Computed values

Crystal & Space group & System & Theory & Result & observed \\
\hline
O6 Sr2 Ti1 Zr1 & I4/m & O-site F (F_O) (4-fold site), doped with 8.33% fluorine & PBEsol & a 5.642 angstrom; lattice parameter c 8.092 angstrom; average bond length at the dopant site (2 nearest neighbors) 2.175 angstrom; per-atom volume change ΔV/V0 1.292 % & - \\
B1 C2 Pd2 & I4/mmm & - & PBE & a 2.898 angstrom; lattice parameter c 13.82 angstrom; ρ_calc 7.086 g/cm^3; mean distance to the closest neighbouring atom 1.741 angstrom; minimum nearest-neighbour distance 1.468 angstrom & - \\
alpha-quartz SiO2 & P3121 & - & PBE & a 5.021 angstrom; lattice parameter c 5.512 angstrom & a = 4.91, c = 5.394 Å (quartz) \\
Al1 Cu2 Ga1 S4 & I-4 & Al-site Ge (Ge_Al), sublattice concentration 1/4 & PBE & a 5.376 angstrom; lattice parameter c 10.66 angstrom; average bond length at the dopant site (4 nearest neighbors) 2.441 angstrom; per-atom volume change ΔV/V0 1.466 % & - \\
Hf1 O4 V1 & Pmn21 & vanadium-site W (W_V), sublattice concentration 1/4 & r2SCAN & a 3.113 angstrom; b lattice parameter 9.418 angstrom; lattice parameter c 4.703 angstrom; average bond length at the dopant site (6 nearest neighbors) 1.936 angstrom; per-atom volume change ΔV/V0 3.056 % & - \\
monoclinic lanthanum borate & - & - & PBE & a 4.201 angstrom; b lattice parameter 5.122 angstrom; lattice parameter c 6.436 angstrom; ρ_calc 5.000 g/cm^3; mean distance to the closest neighbouring atom 1.585 angstrom; lattice parameter β (conventional cell) 108.5 deg & a = 6.348, b = 5.084, c = 4.186 Å (diffraction, on the paper's own axes), density = 5.12 g/cm³ (high-temperature monoclinic, X-ray density) \\
In1 La1 Pd2 & P63/mmc & La-site Lu (Lu_La), sublattice concentration 1/8 & PBEsol & a 4.613 angstrom; lattice parameter c 9.140 angstrom; average bond length at the dopant site (8 nearest neighbors) 2.997 angstrom; per-atom volume change ΔV/V0 -1.375 % & - \\
Mo1 S4 V1 & P-6m2 & - & r2SCAN+D3(BJ) & a 3.169 angstrom; lattice parameter c 12.17 angstrom & - \\
InGaSeTe & P3m1 & As substituting for Te (site 2 of 4), 25% As & PBE+D3(BJ) & a 4.029 angstrom; lattice parameter c 32.70 angstrom; average bond length at the dopant site (3 nearest neighbors) 2.455 angstrom; per-atom volume change ΔV/V0 -3.367 % & - \\
SrTiO3 & R3m & Bi substituting for Ti, 1 in 7 & PBE & a 5.668 angstrom; lattice parameter c 6.988 angstrom; average bond length at the dopant site (6 nearest neighbors) 2.184 angstrom; per-atom volume change ΔV/V0 5.324 % & - \\
C2 Ge1 Si2 Sn1 & P3m1 & Ge-site B (B_Ge), sublattice concentration 1/4 & PBEsol & a 3.431 angstrom; lattice parameter c 8.615 angstrom; average bond length at the dopant site (3 nearest neighbors) 1.961 angstrom; per-atom volume change ΔV/V0 -4.606 % & - \\
Nb1 S1 Se1 & R3m & - & PBE+D3(BJ) & a 3.360 angstrom; lattice parameter c 18.12 angstrom & - \\
H1 In1 O2 & Pmn21 & - & PBE & a 3.336 angstrom; b lattice parameter 4.651 angstrom; lattice parameter c 5.373 angstrom & a = 3.27, b = 4.56, c = 5.26 Å (diffraction, on the paper's own axes) \\
Mo1 Se3 Te1 W1 & - & two-dimensional crystal & PBE & a 3.373 angstrom; b lattice parameter 5.837 angstrom; mean distance to the closest neighbouring atom 2.574 angstrom; z_max − z_min of the atomic positions 3.557 angstrom; mean bond length at the Te site for 3-fold coordination 2.720 angstrom & - \\
1T-nickel ditelluride & - & - & PBE+D3(BJ) & a 3.837 angstrom; lattice parameter c 5.121 angstrom & a = 3.869, c = 5.308 Å (melonite, cadmium iodide type) \\
Sn1 Ta1 Te4 & P2/m & - & rVV10 & a 6.473 angstrom; b lattice parameter 3.895 angstrom; lattice parameter c 7.608 angstrom; ρ_calc 7.025 g/cm^3; mean distance to the closest neighbouring atom 2.868 angstrom; lattice parameter β (conventional cell) 93.32 deg & - \\
Cd1 Hg1 S2 & Pmm2 & S-site As (As_S) (site 2 of 6), doped with 8.33% arsenic & PBE & a 4.213 angstrom; b lattice parameter 4.191 angstrom; lattice parameter c 18.21 angstrom; average bond length at the dopant site (4 nearest neighbors) 2.618 angstrom; per-atom volume change ΔV/V0 0.925 % & - \\
Si2 Ti1 Zr1 & Pmn21 & - & PBEsol & a 3.700 angstrom; b lattice parameter 6.696 angstrom; lattice parameter c 5.138 angstrom; ρ_calc 5.095 g/cm^3; mean distance to the closest neighbouring atom 2.524 angstrom; minimum nearest-neighbour distance 2.426 angstrom & - \\
Mn1 S3 Sb1 & R-3 & - & rVV10 & a 6.438 angstrom; lattice parameter c 17.68 angstrom & - \\
Al2 Ga1 N3 & - & (010)-oriented film, ≈14-Å-thick layer, film plane {110} in the underlying cubic frame & PBEsol & a 3.127 angstrom; b lattice parameter 4.415 angstrom; mean distance to the closest neighbouring atom 1.873 angstrom; z_max − z_min of the atomic positions 12.57 angstrom & - \\
Al2 Fe3 Si3 & P-1 & Si-site Ga (Ga_Si) (11-fold site), sublattice concentration 1/12 & PBEsol & a 4.594 angstrom; b lattice parameter 6.247 angstrom; lattice parameter c 7.400 angstrom; average bond length at the dopant site (11 nearest neighbors) 2.560 angstrom; per-atom volume change ΔV/V0 0.747 % & - \\
In2Ga2S3Se & P3m1 & Cl substituting for S (site 3 of 3), 1 in 12 & PBE+D3(BJ) & a 3.774 angstrom; lattice parameter c 16.02 angstrom; average bond length at the dopant site (3 nearest neighbors) 2.682 angstrom; per-atom volume change ΔV/V0 0.187 % & - \\
MoHfS4 & P-6m2 & Bi substituting for S (next to 3 Mo), 6.25% Bi & PBE+D3(BJ) & a 3.358 angstrom; lattice parameter c 11.97 angstrom; average bond length at the dopant site (3 nearest neighbors) 2.889 angstrom; per-atom volume change ΔV/V0 1.586 % & - \\
S4 Si1 Sn2 & P21/c & Sn-site Au (Au_Sn) (3-fold site), sublattice concentration 1/8 & rev-vdW-DF2 & a 8.182 angstrom; b lattice parameter 8.236 angstrom; lattice parameter c 11.43 angstrom; average bond length at the dopant site (3 nearest neighbors) 2.477 angstrom; per-atom volume change ΔV/V0 0.039 % & - \\